First-principles data

Cl$_9$KW$_3$ (P-31m) / r2SCAN+U and PBEsol+U / highest longitudinal-optic (LO) polar mode frequency: 330 1/cm
BaDy$_2$O$_5$Pd (P4/mbm), for T = 600 K / r2SCAN / median phonon MFP for thermal transport: 4.2 nm / median group velocity of heat-carrying phonons: 2.5 km s⁻¹ / median lifetime of heat-carrying phonons: 2.0 ps
As$_6$Ir$_7$Mg$_4$ (Im-3m) / r2SCAN / mean phonon frequency ⟨ω⟩ for Mg atoms: 209 1/cm / mean phonon frequency ⟨ω⟩ for Ir atoms: 112 1/cm / mean phonon frequency ⟨ω⟩ for As atoms: 203 1/cm
AgFeO$_2$ (silver iron oxide) (C2/c), for T = 300 K / r2SCAN+U / phonon frequency at which cumulative κ$_{lat}$ reaches 50% of the total: 103 1/cm / phonon frequency at which cumulative κ$_{lat}$ reaches 90% of the total: 249 1/cm
GdVO4 (I41/a) / r2SCAN and HSE06 / static dielectric constant ε$_0$: 15.8
GaO$_6$SbZr (P4$_2$nm), for T = 300 K / r2SCAN / median phonon MFP for thermal transport: 36 nm / median group velocity of heat-carrying phonons: 3.7 km s⁻¹ / median lifetime of heat-carrying phonons: 9.1 ps
Co(CH$_4$N$_2$S)$_2$(SCN)$_2$ (P-1) / r2SCAN+rVV10 / u$_{rms}$(Co) along a at 298 K: 0.135 Å / rms displacement u$_{rms}$ of Co along [010] at T = 298 K: 0.149 Å / rms vibrational amplitude of cobalt in the c direction at 298 K: 0.111 Å / u$_{rms}$(C) along a at 298 K: 0.137 Å / rms displacement u$_{rms}$ of C along [010] at T = 298 K: 0.141 Å / rms vibrational amplitude of carbon in the c direction at 298 K: 0.125 Å
Br$_2$CuO$_2$Sr$_2$ (I4/mmm) / r2SCAN+rVV10 / volume per atom: 19.4 Å3/atom [expt.: volume 19.50 Å³/atom (diffraction)]
O$_{12}$Ti$_3$W$_2$ (Pbcn) / r2SCAN / static dielectric constant ε$_0$: 26.0
BaCu2O2 (I41/amd), O 1s core level, reference: IrO2, in space group 136 / r2SCAN / E$_B$ measured from E$_{VBM}$: 529.52 eV / BE shift: -0.48 eV / core-level binding energy shift due to initial-state effects: -1.51 eV / screening contribution to ΔE$_B$: 1.03 eV
KNdS$_2$ (R-3m) / r2SCAN+rVV10 / rms vibrational amplitude of potassium in the c direction at 298 K: 0.111 Å / square root of the mean-square displacement (MSD) of K along an axis normal to c at 298 K: 0.127 Å / rms vibrational amplitude of neodymium in the c direction at 298 K: 0.100 Å / square root of the mean-square displacement (MSD) of Nd along an axis normal to c at 298 K: 0.082 Å / rms vibrational amplitude of sulfur in the c direction at 298 K: 0.097 Å / square root of the mean-square displacement (MSD) of S along an axis normal to c at 298 K: 0.093 Å
Ba$_3$MgNbO$_9$Ta (P3m1), for T = 300 K / r2SCAN / grain-interior phonon thermal conductivity parallel to a at 100 nm grain size: 3.8 W/m-K / single-grain lattice thermal conductivity κ$_l$ (b axis, 100 nm grain): 3.8 W/m-K / intragranular κ$_{lat}$ along the c axis (grain size 100 nm): 3.2 W/m-K
Ca$_3$Cl$_2$GeO$_4$ (Pnma), for T = 300 K / r2SCAN / phonon frequency at which cumulative κ$_{lat}$ reaches 50% of the total: 55 1/cm / phonon frequency at which cumulative κ$_{lat}$ reaches 90% of the total: 263 1/cm
BaGaLaO$_4$ (P2$_1$2$_1$2$_1$) / r2SCAN / electron Fröhlich parameter α$_e$: 2.78 / stabilisation energy of the electron polaron: 152 meV / electron-polaron mass m$_{pol}$: 1.2 m_e / mean energy of the longitudinal polar phonons: 53 meV
NdMnSbO (P4/nmm), at 300 K / r2SCAN / third-order force as a percentage of the second-order force for classical thermal displacements: 18 / 100 × τ$_{4ph}$⁻¹/τ$_{total}$⁻¹ for heat-carrying modes: 8 / percentage contribution of tunneling to thermal conductivity: 1
CdZn4Se5 (I-4m2), holes / r2SCAN + SOC / maximum PF/τ at 300 K: 6.1 ×10¹⁰ W/(m K² s) / maximum PF/τ at 600 K: 14 ×10¹⁰ W/(m K² s) / maximum PF/τ at 900 K: 29 ×10¹⁰ W/(m K² s)
Cu3Ta7O19 (P63/m), O 1s core level, reference: IrO2, in space group 136 / r2SCAN / E$_B$ measured from E$_{VBM}$: 529.86 eV / BE shift: -0.14 eV / core-level binding energy shift due to initial-state effects: -1.42 eV / screening contribution to ΔE$_B$: 1.28 eV
Cs$_2$NaYCl$_6$ (dicesium sodium yttrium hexachloride) (Fm-3m), n-type conduction / r2SCAN + SOC / Seebeck coefficient α for a doping density of 1e+18/cm³ at 300 K: -660 μV K⁻¹ / Seebeck coefficient α for a doping density of 1e+19/cm³ at 300 K: -463 μV K⁻¹ / Seebeck coefficient α for a doping density of 1e+20/cm³ at 300 K: -272 μV K⁻¹ / Seebeck coefficient α for a doping density of 1e+21/cm³ at 300 K: -115 μV K⁻¹
Bi$_2$Ca$_2$OSr$_2$ (I4/mmm), n-type conduction / HSE06 + SOC / Seebeck coefficient α for a doping density of 1e+18/cm³ at 300 K: -322 μV K⁻¹ / Seebeck coefficient α for a doping density of 1e+19/cm³ at 300 K: -143 μV K⁻¹ / Seebeck coefficient α for a doping density of 1e+20/cm³ at 300 K: -41 μV K⁻¹
CuC$_6$O$_4$N$_8$H$_4$ (P-1) / r2SCAN+rVV10 / average self-force constant of Cu: 198 N/m / average self-force constant of C: 861 N/m / average self-force constant of O: 390 N/m / average self-force constant of N: 681 N/m / average self-force constant of H: 235 N/m
Li$_2$NbO$_4$Ta (P-6m2), for T = 300 K / r2SCAN / lattice thermal conductivity κ$_L$ in the a direction: 28 W/m-K / b-axis lattice thermal conductivity: 28 W/m-K / lattice thermal conductivity κ$_l$ in the c direction: 4.1 W/m-K
CaCuS$_2$TeY (Cmcm), for T = 300 K / r2SCAN / median phonon group velocity (heat-carrying modes, minimum-κ direction): 1.9 km s⁻¹ / median heat-carrier lifetime in the least thermally conductive direction: 17 ps
SrO (strontia) (P6$_3$/mmc) / r2SCAN / root-mean-square displacement of Sr along one axis at 298 K: 0.077 Å / root-mean-square displacement of O along one axis at 298 K: 0.088 Å
K$_2$Mg(CO$_3$)$_2$ (dipotassium magnesium dicarbonate) (R-3m) / r2SCAN / maximum phonon wavenumber: 1570 1/cm / highest long-wavelength LO phonon frequency ω$_{LO}$: 1570 1/cm / centroid of the phonon DOS: 508 1/cm / first-moment Debye temperature: 975 K / widest gap in the phonon density of states: 280 1/cm / E$_{ZPE}$: 94.5 meV per atom